Benchmark for C8H20AuF6N4P (C2/m)

Volume. Calculations give 9.354 Å³/atom with SevenNet-l3i5+D3(BJ) (machine-learned potential), 9.035 Å³/atom with r2SCAN+D3(BJ), 8.92 Å³/atom with r2SCAN+rVV10, 9.118 Å³/atom with rVV10 and 9.286 Å³/atom with HSE06+D3. In the lab it is 9.40 Å³/atom (90 K, diffraction).